Computed values

With PET-OMat-S (machine-learned potential), we obtain for orthorhombic ordered Sn0.5Ge0.5O2 [Cmmm] a cell volume per atom of 11.2 Å3/atom.

Calculations on zinc-blende AlP [F-43m] with PBE+D3(BJ) yield a cell volume per atom of 20.3 Å3/atom.

Calculations on cubic AgIn5S8 [F-43m] (+2% isotropic strain within the (001) plane) with SevenNet-0 (machine-learned potential) yield a cell volume per atom of 23.9 Å3/atom.

In experiments on Mo (Im-3m), the volume is 15.59 Å³/atom (diffraction). With DFT (PBE), we obtain for fcc molybdenum a cell volume per atom of 16.0 Å3/atom.

Calculations on MgZnSSe [P3m1] with DFT-LDA yield a cell volume per atom of 21.7 Å3/atom.

With PET-OMAD-S (machine-learned potential), we obtain for Ti3C2Ge [P63/mmc] (+1.2% biaxial strain in the (0001) plane) a cell volume per atom of 12.2 Å3/atom.

Calculations on orthorhombic ScMoGa2 [Pmm2] with PET-OMAD-S (machine-learned potential) yield a cell volume per atom of 16.6 Å3/atom.

Calculations on orthorhombic ordered InP0.375As0.625 [Amm2] with DFT (PBEsol) yield a cell volume per atom of 27.2 Å3/atom.

With DFT (PBE), we obtain for trigonal ordered CdS0.5Se0.5 [P3m1] a cell volume per atom of 27.9 Å3/atom.

Calculations on orthorhombic Ti2PtPdSi2 [Pmn2_1] with r2SCAN meta-GGA yield a cell volume per atom of 14.7 Å3/atom.

Calculations on orthorhombic Hf2CSi [Pmmn] (at p = 6 GPa) with PET-OMat-S (machine-learned potential) yield a cell volume per atom of 15.2 Å3/atom.

Calculations on trigonal MnNiAs2 [P-3m1] (-1.2% isotropic strain within the (0001) plane) with MACE-MPA-0 (machine-learned potential) (remark: not the ground state; doubtful: it relaxed to a cell whose proportions differ from the given one's by over 8%) yield a cell volume per atom of 15.3 Å3/atom.

Calculations on orthorhombic GeSi2N4 [Imma] (-0.8% isotropic strain within the (001) plane) with GFN1-xTB (tight binding) yield a cell volume per atom of 9.3 Å3/atom.

With DFT (PBEsol), we obtain for trigonal MnNiTe2 [P-3m1] a cell volume per atom of 19.1 Å3/atom.

With DFT (PBE), we obtain for stage-1 rubidium graphite (uniaxial strain ε = -0.75% along [010]) a cell volume per atom of 13.6 Å3/atom.

With DFT (PBEsol), we obtain for orthorhombic Au4In7Sb [Amm2] a cell volume per atom of 23.5 Å3/atom.